1. rutile TiO2 (space group P42/mnm), (110) surface, 12.9 Å film: PBE ionization potential 7.5 eV [experimental value: ionisation energy 8.2 eV ((110) face)]
2. ordered GaP₀.₇₅As₀.₂₅ (space group Amm2, No. 38): PBE calculated band gap 1.1 eV [experimental value: GaP0.75As0.25 (alloy, F-43m): band gap 2.12 eV (300 K, indirect, single-crystal epitaxial film, optical measurement)]
3. ReGe₂(100) surface (space group C2/m, No. 12), 8.0 Å thick film: r2SCAN+D3(BJ) (remark: doubtful: it includes the strain energy of another functional's geometry) surface energy 2.0 J/m2
4. MgZn₅GaAl₃O₁₂ (space group Cm, No. 8): r2SCAN+D3(BJ)-ATM (remark: doubtful: it includes the strain energy of another functional's geometry) formation energy -2.3 eV/atom
5. GeBi₂Te₄ (space group R3m, No. 160), two-dimensional structure, 2 layers thick: LDA (remark: doubtful) work function 4.4 eV
6. LaOH (space group P4/nmm, No. 129), N_{O}, substituted fraction x = 1/8: PBE substitution energy 5.5 eV
7. alpha-cristobalite SiO2 (space group P43212), (100) surface, 5.1 Å film: non-SCC DFTB (tight binding) surface energy 0.9 J/m2 [experimental value: SiO2 (phase not stated): mean surface energy 0.2577 J/m² (powder, filler surface in air, sum of dispersion and polar components, gravimetric wetting measurement)]
8. ZrTiO4 (space group Pmma), (100) surface, 7.8 Å film: r2SCAN+D3(BJ) calculated band gap 2.8 eV [experimental value: bulk ZrTiO4 (alloy, Pbcn): band gap 3.65 eV (diffuse reflectance at room temperature)]